Fe2Ni9As (P4/mmm), at 2.5 GPa
functional: MACE-MPA-0 (machine-learned potential)
V/N: 11.2 Å^3/atom

ordered Sn0.5Ge0.5S0.5Se1.5 (P3m1), +0.8% biaxial strain in the (0001) plane
functional: HSE06+D3
V/N: 24.3 Å^3/atom

SrNiO3 (P63mc), -0.75% biaxial strain in the (11-20) plane
functional: hybrid DFT (HSE06)
V/N: 11.9 Å^3/atom

LaTaN2O (P21/c)
functional: DFT (PBEsol)
V/N: 13.0 Å^3/atom

RbKHgSb (P-6m2)
functional: DFT (r2SCAN)
V/N: 38.9 Å^3/atom

Mg4SnS3Te2 (R3m)
functional: r2SCAN+rVV10
V/N: 22.0 Å^3/atom

HfMo3Se2Te6 (P3m1), -2.4% uniaxial strain along [0001]
functional: rev-vdW-DF2
V/N: 24.8 Å^3/atom

PdCu2Al3 (P4/mmm)
functional: DFT (r2SCAN)
V/N: 13.4 Å^3/atom

Ru3CoAl4 (I4/mmm), +1% biaxial strain in the (110) plane
functional: DFT (PBEsol)
V/N: 12.9 Å^3/atom

Cd4SnSe5 (R-3m)
functional: DFT-LDA
V/N: 22.6 Å^3/atom

NaCl-type MgSe, at 2 GPa
functional: DFT (PBEsol)
V/N: 19.6 Å^3/atom

CsRbAg6Te4 (C2/m)
functional: hybrid DFT (HSE06)
V/N: 39.8 Å^3/atom

MnO3Cl (Cmc21), at 6 GPa
functional: MACE-MPA-0+D3(BJ) (machine-learned potential)
V/N: 15.4 Å^3/atom

HgN3 (P21/c), at 1.5 GPa
functional: rev-vdW-DF2
V/N: 15.6 Å^3/atom

ordered Hf2.5Ti0.5Rh4In (P2/m), +2.4% biaxial strain in the (100) plane
functional: DFT (PBEsol)
V/N: 17.0 Å^3/atom

FeNi5 (Cmmm)
functional: EAM (force field)
V/N: 11.0 Å^3/atom

SbS (P63/mmc)
functional: DFT-LDA
V/N: 21.2 Å^3/atom

Nb2InSn3 (Fdd2)
functional: DFT (r2SCAN)
V/N: 22.9 Å^3/atom

CaIn2Se4 (P-42m)
functional: B3LYP
V/N: 34.3 Å^3/atom

C5FeO5 (C2/c)
functional: PET-MAD-S 1.6+D3(BJ) (machine-learned potential)
V/N: 15.0 Å^3/atom
measured: volume 16.01 Å³/atom (diffraction)

SiSn (P-4m2)
functional: AM05
V/N: 27.0 Å^3/atom

Sr3Zn6Sn3PbGe2 (Fmm2)
functional: DFT (PBEsol)
V/N: 23.1 Å^3/atom

ordered Sr0.5Ca0.5MgAg2 (Pmm2), -1.2% biaxial strain in the (010) plane
functional: DFT (PBEsol)
V/N: 23.2 Å^3/atom

B3P2As (Pmm2)
functional: GFN1-xTB (tight binding)
V/N: 12.3 Å^3/atom

TmAuGe (P63mc)
functional: hybrid DFT (HSE06)
remark: doubtful
V/N: 20.3 Å^3/atom

ordered GaTe0.5Se0.5 (P3m1)
functional: rev-vdW-DF2
V/N: 27.7 Å^3/atom

CaScAu2Ge2 (P-3m1)
functional: DFT (PBEsol)
V/N: 19.9 Å^3/atom

U4B3C5 (Pmm2), +1.2% uniaxial strain along [100]
functional: DFT (PBEsol)
V/N: 11.3 Å^3/atom

SiSe (F-43m)
functional: vdW-DF
V/N: 32.0 Å^3/atom

Cs2HfClBr5 (I4mm)
functional: OFR2
V/N: 33.8 Å^3/atom

LaFe2Si2N (Cmmm)
functional: DFT (PBEsol)
remark: not the ground state
V/N: 13.5 Å^3/atom

Zr3N4 (Fd-3m)
functional: PET-OMat-S (machine-learned potential)
V/N: 13.7 Å^3/atom
measured: Zr3N4 (I-43d): volume 10.94 Å³/atom (diffraction)